| compound | symmetry | case | theory | remark | result | experiment |
|---|---|---|---|---|---|---|
| Ge$_{2}$BiGaS$_{5}$ | No. 156 | - | GW (G₀W₀@PBE) | - | computed smallest direct gap 0.769 eV | - |
| InB2N2P | P3m1 | - | LDA | - | density of states within about 0.2 eV of the Fermi level 0.131 states/eV per atom | - |
| Cd$_{3}$In$_{2}$GeO$_{8}$ | No. 8 | - | LDA | doubtful: the gap is so narrow that the bands may be crossed or inverted | computed band gap 0.0 eV | - |
| Ta$_{2}$W$_{2}$Se$_{5}$Te$_{3}$ | No. 156 | +3% biaxial strain in the (0001) plane | LDA | doubtful: the average over energy may be far from the value at the Fermi level itself, and can even change the other way | density of states within about 0.4 eV of the Fermi level 0.370 states/eV per atom | - |
| SrRuO$_{2}$S | No. 123 | - | GGA-PBEsol | doubtful | magnetic moment 0.1 μB/atom | - |
| ScGaAl2N4 | P3m1 | -1% biaxial strain in the (0001) plane | GGA-PBEsol | - | lattice constant a 3.184 Å; lattice constant c 10.44 Å; density 4.070 g/cm³; mean distance to the nearest neighbour 1.928 Å; shortest distance from Sc to its first shell of neighbours 2.001 Å; longest distance from Sc to its first shell of neighbours 2.140 Å | - |
| NaNO2 | Imm2 | - | GGA-PBE | - | computed smallest direct gap 2.619 eV | optical gap = 3.14 eV (293.15 K, optical absorption edge) |
| K$_{2}$Na$_{2}$H$_{4}$SeS$_{3}$ | No. 8 | +4.5% shear strain between [100] and [010] | LDA | - | electron effective mass 0.32 m_e | - |